Q: What does r2SCAN+U give for ThV2O7 (P63/mmc)?
A: The energy of formation is -2.92 eV per atom.

Q: What does DFT (r2SCAN) give for Ca2Mg4Ta3N9 (P1)?
A: The net moment is 0.00 μB per atom.

Task: estimate the PBEsol+DMFT at 600 K with a fixed double counting, paramagnetic result for Co7Se8 (P-3m1) (double counting: fixed, kelvin: 600).
Answer: paramagnet's gap by DMFT 0.0 eV, mass enhancement by DMFT 2.3, electronic heat capacity coefficient γ by DMFT, per formula unit 82.8 mJ/(mol K²), paramagnet's largest lasting local moment along one axis by DMFT 0.9 μB and largest instantaneous local moment along one axis by DMFT 1.62 μB

Task: estimate the DFT (r2SCAN) result for RbCu3S3 (Pm-3n).
Answer: volume 19.3 Å³ per atom

Task: estimate the r2SCAN linear response, Monte Carlo result for Cs2NiMnCl6 (P4/mmm).
Answer: Néel temperature by linear response 266 K

Task: estimate the r2SCAN+U result for FePt3O6 (Cmmm).
Answer: volume 11.3 Å³ per atom

Q: What does r2SCAN+U give for MgVSi2O6 (C2/c)?
A: The volume is 11.1 Å³ per atom.

Task: estimate the DFT (r2SCAN) result for titanium(III) oxyfluoride (TiOF) (I41md).
Answer: largest atomic moment 0.71 μB, magnetisation 0.31 T, size of the spin polarisation at Fermi level 100 % and lead of parallel spins over the best other order 7 meV per magnetic atom

Q: What does DFT (PBE) give for Sc2H (P-6m2)?
A: The volume is 17.1 Å³ per atom.

Q: What does DFT (PBE) give for rubidium dititanate (Rb2Ti2O5) (C2/m)?
A: The density is 3.73 g/cm³ and the cohesive energy is 5.75 eV/atom.

Q: What does r2SCAN0 give for scandium oxyhydroxide (ScO(OH)) (Pmn21)?
A: The volume is 9.4 Å³ per atom.

Task: estimate the hybrid DFT (HSE06) result for Tl2ZrSnS4 (C2/c).
Answer: theoretical least direct gap 1.94 eV

Task: estimate the r2SCAN0 result for YAlF6 (R-3).
Answer: volume 14.5 Å³ per atom

Q: What does DFT (r2SCAN) give for K2BaFe6O11 (P4bm)?
A: The energy of formation is -1.89 eV per atom.

Task: estimate the r2SCAN+rVV10 result for CsRbO (Pnma).
Answer: density 4.67 g/cm³, energy above competing phases 10 meV/atom and cohesive energy 2.63 eV/atom

Q: What does DD-r2SCANH give for karrooite (MgTi2O5) (Cmcm)?
A: The excess of the least direct gap over the band gap by DD-r2SCANH is 0.05 eV.

Task: estimate the r2SCAN+rVV10 result for TaIrSi (F-43m).
Answer: volume 17.2 Å³ per atom
Experiment gives TaIrSi (Pnma) a volume of 14.64 Å³/atom (diffraction).

Q: What does DFT (PBE) give for C15 YFe2?
A: The volume is 16.0 Å³ per atom.

Q: What does DFT (r2SCAN) give for BaPd2As2 (C2/m)?
A: The volume is 21.4 Å³ per atom.

Q: What does DFT (r2SCAN) give for WBe4C3 (P63/mmc)?
A: The theoretical band gap is 0.70 eV.

Task: estimate the r2SCAN+U result for KNiCrF6 (Imma).
Answer: density 3.31 g/cm³ and energy above competing phases 19 meV/atom

Task: estimate the r2SCANh result for RbAs3O4Cl2 (P1).
Answer: theoretical band gap 4.70 eV

Task: estimate the DFT (r2SCAN) result for Mn4Pd5Sn4 (P-4m2).
Answer: energy of formation -0.42 eV per atom

Task: estimate the DFT (PBE) result for ZrTi4N5 (C2/m).
Answer: energy of formation -1.68 eV per atom